According to PBEsol, PdPtSi$_{2}$ (Pmn2$_{1}$, No. 31) (+2.25% shear strain between [001] and [100]) has an average nearest-neighbor distance of 2.422 Å, a shortest Pt–neighbor distance in the first coordination shell of 2.430 Å and a largest Pt–ligand distance in the first coordination shell of 2.911 Å.

According to PET-OMAD-S (machine-learned potential), wurtzite gallium(III) nitride (P6$_{3}$mc, No. 186) (+0.5% biaxial strain in the (0001) plane) has a cell volume per atom of 11.5 Å^3/atom. Experimentally, unstrained GaN (P63mc) has a volume of 11.52 Å³/atom (diffraction).

According to RPBE, PtPdNi2Si4 (Pm) (+0.75% uniaxial strain along [010]) has a density of states within about 0.2 eV of the Fermi energy of 0.284 states/eV per atom.

At the GFN1-xTB (tight binding) level, CuPt-ordered AlAs$_{2}$Ga (R3m, No. 160) (+1% biaxial strain in the (0001) plane) shows a cell volume per atom of 23.1 Å^3/atom.

At the PBEsol level, hexagonal diamond Si (P63/mmc) (+4.5% biaxial strain in the (0001) plane) shows a relative change in the (0001) interplanar spacing of -1.353 %.

According to PBEsol, GeO$_{8}$Sn$_{3}$ (C2/m, No. 12) (-3% biaxial strain in the (001) plane) has a largest Sn–ligand distance in the first coordination shell of 2.083 Å and a relative change in the (001) interplanar spacing of 3.716 %.

According to r²SCAN0, InBN2 (Cm) has a computed bandgap energy of 2.90 eV.

According to rVV10, Cd$_{3}$Se$_{2}$SnTe$_{2}$ (Pm, No. 6) has a mean Cd-site bond distance (CN = 3) of 2.986 Å.

According to PBEsol, cubic lithium iodide (-3% biaxial strain in the (001) plane) has a minimum optical phonon frequency ω$_{min}$ at the Γ point (imaginary modes negative) of 108.3 cm⁻¹, a mean clamped-ion dielectric constant of 4.472, a mean long-wavelength refractive index of 2.115 and a refractive index difference n$_{e}$ − n$_{o}$ of 0.009. Experimentally, unstrained LiI (Fm-3m) has an electronic permittivity of 3.8 and a refractive index of 1.955 (at 589.3 nm).

According to PBEsol, CoLa$_{2}$O$_{6}$Zr (P4/mmm, No. 123) (remark: doubtful) has a density of states within about 0.2 eV of the Fermi energy of 0.182 states/eV per atom, a spin polarization near the Fermi level of -21.51 % and a largest atomic spin magnetic moment of 0.448 Bohr magnetons.

According to PW91, Ni$_{5}$Pd$_{3}$Si$_{8}$ (Pm, No. 6) (-3% biaxial strain in the (010) plane) has a density of states within about 0.4 eV of the Fermi energy of 0.280 states/eV per atom.

According to PET-OMat-S (machine-learned potential), InGaN2 (P-4m2) (+1.8% shear strain between [110] and [001]) has a strain energy E$_{s}$ of 1.437 meV atom⁻¹ and a shearing stress of 1.858 GPa.